MACE-MPA-0 (machine-learned potential) gives Mo₄FeCoB₄ (space group P4/m) (biaxially strained by +2% in the (110) plane, cell otherwise fixed) an energy difference ΔE with respect to the unstrained lattice of 18.66 meV per atom and a mean in-plane stress (negative in compression) of 13.55 GPa.
SCAN predicts that SnGe (space group F-43m) has a V/N of 28.8 Å³/atom.
revPBE gives Li2CdSn (space group Fm-3m) (remark: without LO-TO splitting) a highest phonon wavenumber at q = 0 (without LO–TO splitting) of 285 cm-1.
r²SCAN gives LiVF₄ (space group I4₁md) (remark: doubtful: it includes the strain energy of another functional's geometry) an enthalpy of formation of -3.25 eV/atom.
LDA gives hexagonal WC a minimum optical phonon frequency ω_min at the Γ point (imaginary modes negative) of 603.7 cm-1.
PBEsol predicts that RhCo (space group P-6m2) ((0001) plane strained biaxially by +2%) has a DOS within ~0.2 eV of E_F of 1.162 states/eV per atom, a mean magnitude of the group velocity on the Fermi surface of 3.394 10⁵ m/s, a DOS spin polarization near E_F of -17.94 % and a max. atomic spin moment m_s of 1.996 μ_B.
PBEsol gives wurtzite AlSb a V/N of 29.3 Å³/atom. In the lab, AlSb (F-43m) shows a volume of 28.86 Å³/atom (diffraction).
PBE gives In₂GaN₂As (space group P3m1) (+2% uniaxial deformation along [0001]) a mean transverse strain ε_trans of -0.498 %.
PBE+D3(BJ) gives Te₂As₂S (space group C2/m) (biaxially strained by +2.4% in the (100) plane, cell otherwise fixed) an energy difference ΔE with respect to the unstrained lattice of 8.781 meV per atom and a mean in-plane stress (negative in compression) of 2.414 GPa.
PBE gives 4H-SiC (space group P6₃mc) (+1% uniaxial deformation along [0001]) a hole eff. mass (directional harmonic avg.) of 0.694 m_e, an energy difference ΔE with respect to the unstrained lattice of 1.687 meV per atom and an applied uniaxial stress (σ > 0 for tension) of 5.121 GPa. In experiments on unstrained SiC (4H, P63mc), the hole mass is 1 m_e (300 K).
PBE predicts that Pb₂SnTiO₆ (space group Pmm2) (+4.5% shear, axes [100] and [010]) has an average nearest-neighbor distance ⟨d_NN⟩ of 2.043 angstrom, a shortest Sn–neighbor distance in the first coordination shell of 1.965 angstrom and a maximum first-shell Sn–neighbour separation r_max of 2.078 angstrom.
PBE gives rock-salt ZnO (space group Fm-3m) (-1% biaxial strain in the (110) plane) a static relative permittivity of 28.6. Experimentally, unstrained ZnO (P63mc) has a static permittivity of 8.8 (298 K).
PBE predicts that V₄Co₆BGe₆ (space group P-31m) has an enthalpy of formation of -0.15 eV/atom.
LAK predicts that cubic LaFeO₃ (space group Pm-3m) has a magnetic moment of 0.97 μB per atom. As measured, LaFeO3 (orthorhombic perovskite, Pnma) has a saturation moment per atom of 0.0088 μB (single crystal, in a saturating field, weak ferromagnetic moment of canted antiferromagnet, bulk).
PBE+D3(BJ) predicts that 2H-WSe₂ (-1.5% uniaxial deformation along [0001]) has a cell parameter a of 3.284 angstrom, a lattice parameter c of 12.60 angstrom, a theoretical density of 9.648 g cm⁻³, an average nearest-neighbor distance ⟨d_NN⟩ of 2.534 angstrom, a shortest W–neighbor distance in the first coordination shell of 2.534 angstrom and a maximum first-shell W–neighbour separation r_max of 2.534 angstrom. Experiment gives unstrained WSe2 (2H, P63/mmc) a = 3.282, c = 12.937 Å. Experiment gives unstrained WSe2 (P63/mmc) a density of 9.2 g/cm³.
LDA gives K5AgSe3 (space group P-62m) an electron effective mass m* of 0.23 m_e.